Calculated properties

Formula & Space group & Method & Lattice parameter along the a axis [Å] & b-axis lattice constant [Å] & c [Å] & experimental value \\
\hline
VAgCs2S4 & Fddd & r2SCAN+D4 & 5.828 & 14.034 & 24.207 & a = 5.846, b = 13.943, c = 24.241 Å (diffraction, on the paper's own axes) \\